First-principles data

BiSbTe3 in Cm, sheet, 2 layers; HSE06@PBE; ionization potential 4.85 eV
LuOBiS2 in P4/nmm, sheet, N = 2 layers; r2SCAN+rVV10; ionization potential 4.92 eV
rhombohedral GeSe in R3m, sheet, 2 layers; DFT-LDA (remark: doubtful); ionization potential 4.12 eV [experiment: GeSe (orthorhombic layered, Pnma): ionisation energy = 5.48 eV (XPS)]
zinc-blende GaN in F-43m, (110) surface, 6.4 Å film; PBE0@PBE; ionization potential 7.07 eV [experiment: GaN (P63mc): ionisation energy = 7.5 eV (p-type; sum of electron affinity and band gap)]
BAs in P3m1, sheet, 1 ML; PW91; ionization potential 4.95 eV
YNbO4 in P2/c, (001) surface plane, 5.3 Å thick layer; GGA-PBEsol; ionization potential 7.27 eV
NbPO5 in P4/nmm, (100) surface, 16.1 Å film; GGA-PBEsol; ionization potential 7.66 eV
wurtzite CdS, (10-10) surface plane, 10.9 Å thick layer; HSE06@PBE; ionization potential 6.62 eV [experiment: CdS (P63mc): ionisation energy = 7.21 eV]
InAl4P5 in R3m, (11-20) surface plane, 7.8 Å thick layer; PBE+D3; ionization potential 5.73 eV
2H-CuInO2 in P63/mmc, (11-20) surface, 8.4 Å film; r2SCAN+rVV10; ionization potential 4.51 eV
Pb2SeTe in R-3m, (11-20) surface plane, 6.7 Å thick layer; LAK; ionization potential 4.41 eV
Zr2TiSe6 in C2/m, sheet, 1 ML; DFT-LDA; ionization potential 5.64 eV